DFT results

ordered Pb<sub>2</sub>SnSe<sub>2.5</sub>Te<sub>0.5</sub> (space group P3m1, No. 156), external pressure of 6 GPa / HSE (remark: doubtful: the k-mesh, or the interpolation on it, may be too coarse) / average volume per atom: 27 Å³ per atom
Fe1 Ta7 (space group Im-3m, No. 229) / PET-OMat-S (machine-learned potential) / average volume per atom: 17 Å³ per atom
titanium dioxide (TiO<sub>2</sub>) (space group P6<sub>2</sub>22, No. 180), relaxed from P3221 / DFT-LDA / average volume per atom: 19 Å³ per atom; vs observed: TiO2 (P42/mnm): volume = 10.41 Å³/atom (diffraction)
ordered GeS<sub>0.25</sub>Se<sub>0.25</sub>Te<sub>0.5</sub> (space group P4/mmm, No. 123) / GGA-PBEsol / average volume per atom: 23 Å³ per atom
AgGaSe2 (space group P42/m) / HSE / average volume per atom: 35 Å³ per atom; vs observed: AgGaSe2 (I-42d): volume = 24.26 Å³/atom (diffraction)
Ag1 Ca1 Te2 (space group P4/mmm, No. 123) / SevenNet-l3i5 (machine-learned potential) / average volume per atom: 29 Å³ per atom
osmium tetrachloride (OsCl<sub>4</sub>) (space group Cmmm, No. 65), biaxial ε<sub>∥</sub> = +2%, (001) plane / rev-vdW-DF2 / average volume per atom: 24 Å³ per atom
Ce1 P5 (space group P2<sub>1</sub>/m, No. 11) / PET-OMat-S (machine-learned potential) / average volume per atom: 20 Å³ per atom
Co1 Fe9 Pt2 (space group C2/m, No. 12), biaxial ε<sub>∥</sub> = +1.5%, (001) plane / SevenNet-l3i5 (machine-learned potential) / average volume per atom: 13 Å³ per atom
Cl3 Li1 Na2 O3 W1 (space group R3, No. 146) / GGA-PBEsol / average volume per atom: 17 Å³ per atom
As2 Au1 Ba2 Li1 (space group P-6m2, No. 187) / PET-OMAD-S (machine-learned potential) / average volume per atom: 26 Å³ per atom
Al1 Ga4 In1 N6 (space group R3, No. 146), biaxial ε<sub>∥</sub> = +2%, (11-20) plane / GGA-PBEsol / average volume per atom: 12 Å³ per atom